Simulation summary

| Formula | Symmetry | System | Functional | Remark | Result | observed |
|---|---|---|---|---|---|---|
| NiSi | Pmmn, #59 | - | optB88-vdW | - | density of states N(E) averaged over approximately EF ± 0.4 eV 0.285 states/eV per atom | - |
| Mo₄Re | C2/m, #12 | - | MACE-MPA-0 (machine-learned potential) | - | E_form 0.03 eV per atom | - |
| trigonal Te (0001) surface | - | film thickness 7.9 Å | LDA | - | work function Φ 4.73 eV | Te (P3121): work function 4.95 eV |
| Cd₃SeTe₂ | P3m1, #156 | P(Se) (site 2 of 2), 1 of 6 replaced | r2SCAN | - | calculated max. energy gap near EF 0.821 eV; calculated gap between the highest occupied and lowest unoccupied levels 0.000 eV | - |
| HfNbV2O8 | Pmmm | - | r2SCAN | - | magnetization M 0.25 μ_B/atom | - |
| Co₃NiSi₈ | I4/mmm, #139 | Niᵢ (q = 0), 24 atoms per supercell, pure elements as reference | PET-OMat-S (machine-learned potential) | - | defect formation enthalpy ΔHf -0.20 eV | - |
| In4Al4P4SbAs3 | R3m | - | PBE | - | electron effective mass m* 0.07 m0 | - |
| zinc-blende CuBr | - | - | HSE06 | - | calculated direct gap Eg,dir 2.177 eV | band gap 2.94 eV (cubic, 300 K, direct) |
| δ-Ni₂Si (100) surface | - | film thickness 5.0 Å | MACE-MPA-0 (machine-learned potential) | - | surface formation energy 1.84 J m-2 | - |
| ordered Cd₀.₂₅Zn₀.₇₅O | P3m1, #156 | V(Cd) (q = 0), periodic cell with 32 atoms | revPBE+D3(BJ) | - | net spin magnetisation per cell 1.902 μB; maximum atom-resolved spin moment 0.453 μB | - |
| TiNiCuZn (110) surface | P4mm, #99 | film thickness 8.6 Å | r²SCAN+rVV10 | - | work function Φ 4.38 eV | - |
| L10 FePd (110) surface | P4/mmm, #123 | film thickness 9.6 Å | PBE | - | surface formation energy 1.77 J m-2 | - |
| ZnAl₂O₄ | I4₁/amd, #141 | Pb(Al), 1 of 8 replaced | PBEsol | doubtful | net spin magnetisation per cell 0.061 μB; maximum atom-resolved spin moment 0.014 μB | - |
| Sr2CoH6 | Fm-3m | (111) surface, 17.2 Å film | PBEsol | - | density of states N(E) averaged over approximately EF ± 0.2 eV 0.204 states/eV per atom | - |
| LaPt₂GeSi (100) surface | P4/nmm, #129 | film thickness 4.4 Å | PBEsol | - | density of states N(E) averaged over approximately EF ± 0.2 eV 0.753 states/eV per atom | - |
| delafossite PtCoO₂ | - | with -2.25% equibiaxial strain parallel to (0001) in the ordered crystal's frame | RPBE | - | density of states N(E) averaged over approximately EF ± 0.4 eV 0.279 states/eV per atom | - |
| PtSe₂ | - | free-standing 2D crystal | PBE | doubtful: the k-points may have missed a band edge, or a crossing of bands | EA 4.30 eV | - |
| ordered Sn₀.₅Ge₀.₂₅Si₀.₂₅O₂ | Cmm2, #35 | V(Sn) (q = 0) (site 1 of 2), periodic cell with 24 atoms | r2SCAN | - | net spin magnetisation per cell 4 μB; maximum atom-resolved spin moment 0.501 μB | - |
| GeSb2Te4 | R3m | sheet, 1 layer | LDA | doubtful: it includes the strain energy of another functional's geometry | E_form -0.04 eV per atom | - |
| Cd (001) surface | I4/mmm, #139 | film thickness 4.3 Å | LDA | - | work function Φ 4.16 eV | Cd (hexagonal close packed, P63/mmc): work function 4.22 eV |
| CdZn2O3 | P3m1 | In substituting for Cd, 1 in 4 | PBE | - | lattice constant a 3.370 Å; unit-cell parameter c 8.398 Å; mean distance between the dopant and its 4 nearest neighbours 2.097 Å; ΔV/V (per-atom volumes) 0.177 % | - |
| R8 Ge | - | Cᵢ (q = 0), periodic cell with 32 atoms | PBE | - | max. displacement of host atoms 0.853 Å | - |
| BAl₂P₂As (100) surface | Imm2, #44 | film thickness 9.2 Å | PBE+D3(BJ) | doubtful: it includes the strain energy of another functional's geometry | surface formation energy 1.13 J m-2 | - |
| InGaAsSb | P3m1 | (11-20) surface, 4.3 Å film | PBEsol | - | mean nearest-neighbour distance 2.499 Å; geometric slab thickness excluding atomic radii 2.752 Å; smallest interatomic separation 2.408 Å | - |